Task: estimate the LDA result for LaAl3 (space group Pmmn, No. 59) (remark: doubtful: it includes the strain energy of another functional's geometry).
Answer: energy relative to the P63/mmc structure 51.67 meV/atom

Q: What does r²SCAN give for ordered Ga0.5Al1.5PBi (space group R3m, No. 160) ((0001)-plane biaxial strain: -1.5%)?
A: The strain normal to the (0001) plane is 0.686 %.

In experiments on ZnAl2Se4 (I-4), the band gap is 3.52 eV (13 K, optical energy gap).
Q: What does GW (G₀W₀@PBEsol) give for ZnAl2Se4 (space group P-42m, No. 111)?
A: The computed band gap is 3.26 eV.

Q: What does PET-OMat-S (machine-learned potential) give for AgCd2InS4 (space group I-42m, No. 121)?
A: The volume is 25.7 Å³/atom.

Measurements on unstrained V2O3 (R-3c) find a volume of 9.86 Å³/atom (diffraction).
Task: estimate the HSE result for corundum V2O3 ((11-20)-plane biaxial strain: +1%) (remark: doubtful: it relaxed to a cell whose proportions differ from the given one's by over 8%).
Answer: volume 10.2 Å³/atom

Task: estimate the GGA-PBEsol result for LiCa2SbO (space group P4/mmm, No. 123).
Answer: elastic constant C33 96.90 GPa, elastic constant C44 55.84 GPa, Poisson's ratio (Hill average) 0.185, longitudinal speed of sound in a polycrystal 5.694 km/s, transverse speed of sound in a polycrystal 3.541 km/s and elastic Debye temperature 433.3 K

Q: What does GGA-PBEsol give for La6N2O2SeS3 (space group Cm, No. 8) (remark: doubtful)?
A: The hole mass (harmonic mean over directions) is 3.393 m_e.

Q: What does GGA-PBEsol give for BaSnSSe (space group Pmm2, No. 25)?
A: The hole mass (harmonic mean over directions) is 0.144 m_e.

Task: estimate the GGA-PBEsol result for Ti4RuAlC2 (space group P-6m2, No. 187).
Answer: density of states within about 0.2 eV of the Fermi level 0.653 states/eV per atom, shear modulus (Hill average) 85.16 GPa, Young's modulus (Hill average) 220.1 GPa, elastic constant C11 335.5 GPa, elastic constant C12 85.05 GPa and elastic constant C13 109.5 GPa

Q: What does HSE give for trigonal Mg3Sb2?
A: The computed smallest direct gap is 1.741 eV.

Task: estimate the r²SCAN result for BaSr3Pd (space group I4mm, No. 107).
Answer: resistivity times mean free path, ρλ (along c) 40.36 10⁻¹⁶ Ω m²

Task: estimate the SOGGA result for ordered In0.4Ga0.6P0.8Sb0.2 (space group R3m, No. 160).
Answer: shear modulus (Hill average) 35.33 GPa, Young's modulus (Hill average) 90.66 GPa, elastic constant C11 120.0 GPa, elastic constant C12 48.03 GPa, elastic constant C13 38.24 GPa and elastic constant C33 138.4 GPa

Q: What does M05 give for ordered LaBr2I0.5Cl0.5 (space group Amm2, No. 38)?
A: The computed smallest direct gap is 4.354 eV.

When unstrained WS2 (P63/mmc) is measured, the band gap is 1.3 eV (approximate).
Q: What does HSE06+D3(BJ) give for 2H-WS2 (space group P63/mmc) (+2% uniaxial strain along [11-20])?
A: The computed band gap is 1.49 eV.

Task: estimate the r²SCAN result for cubic BaNbO3.
Answer: bulk modulus 185 GPa

Task: estimate the SevenNet-0 (machine-learned potential) result for Sc2CS (space group R3m) (+2% biaxial strain in the (0001) plane).
Answer: lowest optical phonon at the zone centre (negative if imaginary) 168.7 cm⁻¹

Task: estimate the r²SCAN result for AlB4N5 (space group I-4, No. 82) (under 4 GPa).
Answer: lowest optical phonon at the zone centre (negative if imaginary) 468.8 cm⁻¹, mean lattice thermal conductivity at 300 K 189.5 W/(m K), lattice thermal conductivity across the c axis at 300 K 189.9 W/(m K), lattice thermal conductivity along the c axis at 300 K 188.8 W/(m K) and mean lattice thermal conductivity at 300 K with a single isotope of each element 206.2 W/(m K)

Task: estimate the LC-ωPBE result for ordered Sr0.5Ca0.5HfN2 (space group P4mm, No. 99).
Answer: computed smallest direct gap 7.737 eV

Task: estimate the TM result for AlN (space group F-43m, No. 216) ((001)-plane biaxial strain: +1%).
Answer: energy relative to the unstrained cell 1.688 meV/atom and mean in-plane stress, positive in tension 2.643 GPa

Task: estimate the r²SCAN result for HgMg3Te4 (space group Amm2) (+2% uniaxial strain along [001]).
Answer: energy relative to the unstrained cell 0.976 meV/atom and uniaxial stress, positive in tension 0.473 GPa

Task: estimate the GGA-PBEsol result for ordered Hg0.8Zn0.2S0.2Se0.8 (space group R3m, No. 160) (in the Cd4ZnSSe4 lattice) (remark: without LO-TO splitting).
Answer: top optical phonon 267 cm-1

Task: estimate the HSE06+D3(BJ) result for MgV2Br6 (space group C2/m, No. 12) (remark: not the ground state).
Answer: computed band gap 3.93 eV

Q: What does GGA-PBEsol give for ordered ZnSe0.75Te0.25 (space group I-42m, No. 121) (remark: doubtful)?
A: The mean electronic relative permittivity is 7.932 and the long-wavelength refractive index (mean over directions) is 2.816.

Task: estimate the PET-MAD-S 1.6 (machine-learned potential) result for ordered Si0.5Ge0.125Sn0.375 (space group Cmm2, No. 35) ((001)-plane biaxial strain: +3%) (remark: without LO-TO splitting).
Answer: top optical phonon 407 cm-1

In the lab, TaO (Fm-3m) shows a volume of 10.81 Å³/atom (diffraction).
Task: estimate the vdW-DF2 result for TaO (space group R-3m).
Answer: volume 12.0 Å³/atom

Q: What does HSE give for WSTe (space group Cm, No. 8)?
A: The computed band gap is 0.77 eV.

Q: What does r²SCAN give for Pb2Cd2S3Te (space group R3m)?
A: The volume is 31.8 Å³/atom.

Task: estimate the r²SCAN result for Mg3ZrAu4 (space group Im-3m, No. 229).
Answer: volume 18.3 Å³/atom

Q: What does optB88-vdW give for ordered Hf0.5Ti2.5MoGa2 (space group C2/m, No. 12) (remark: doubtful: it includes the strain energy of another functional's geometry)?
A: The energy of mixing from Ti3MoGa2 and Hf3MoGa2 in the Cmmm structure is 28.91 meV/atom.

Task: estimate the DD-r2SCANH result for Al2Sn2Si2O11 (space group P-1).
Answer: computed band gap 5.48 eV

Q: What does GGA-PBEsol give for YSc3Pt4Sb4 (space group P-43m, No. 215)?
A: The volume is 21.5 Å³/atom.

Q: What does HSE give for LiSn2Cl5 (space group P1, No. 1)?
A: The computed band gap is 3.74 eV.